Sr₂NiCu (P6₃/mmc) / DFT-r2SCAN / average volume per atom 30 Å^3/atom
CdZn₆Te₇ (R3m) / DFT-r2SCAN / average volume per atom 29 Å^3/atom
VPd₇ (I4/mmm), under biaxial strain of +1% in the (110) plane / DFT-r2SCAN / average volume per atom 15 Å^3/atom
PbZrO₃ (R-3) / r2SCAN+rVV10 / average volume per atom 16 Å^3/atom; vs experiment: PbZrO3 (Pbam): volume 14.27 Å³/atom (100 K, diffraction)
CoIrAl (F-43m) / SOGGA / average volume per atom 15 Å^3/atom
beta-Cr2N (P-31m), at 8 GPa / SevenNet-l3i5 (machine-learned potential) / average volume per atom 10 Å^3/atom; vs experiment: Cr2N (P-31m) at ambient pressure: volume 9.97 Å³/atom (diffraction)
Na₂LiSbS₄ (I-4) / DFT-r2SCAN (remark: doubtful: it relaxed to a cell whose proportions differ from the given one's by over 8%) / average volume per atom 24 Å^3/atom
V2WO8 (P1), Cm order with 50% unlike pairs / DFT-PBEsol / average volume per atom 13 Å^3/atom
BaGe₂ (P6/mmm) / PET-OMat-S (machine-learned potential) / average volume per atom 29 Å^3/atom; vs experiment: BaGe2 (I41/amd): volume 27.93 Å³/atom (diffraction)
HfSnSe₄ (P-3m1), under biaxial strain of -1% in the (0001) plane / DFT (LDA) / average volume per atom 24 Å^3/atom
MgBeSe₂ (I-42d) / DFT-PBEsol / average volume per atom 21 Å^3/atom
CdAuF₅ (P-1), under biaxial strain of -0.75% in the (001) plane / DFT-PBEsol / average volume per atom 16 Å^3/atom